How well do first-principles methods describe CaF2 (Fm-3m)?

Lattice thermal conductivity at 300 K: calculated: Boltzmann equation in PET-MAD, on a structure that the potential relaxed and DFT didn't, by the Boltzmann equation in a learned potential 8.97 W/(m K) | measured: 9.7 W/(m K) (thermal conductivity, Kodak Irtran 3); 9.71 W/(m K) (thermal conductivity, fluorite); 10.1 W/(m K) (thermal conductivity, 300 K); 10 W/(m K) (thermal conductivity, cubic)
Band gap: calculated: HSE06 9.48 eV; dielectric-dependent hybrid r²SCAN 12.80 eV; r²SCAN+rVV10 7.94 eV | measured: 12.1 eV; 12.0 eV; 11.8 eV; 11.6 eV (band edge from absorption shoulder above the 11.2 eV exciton peak, VUV optical spectroscopy)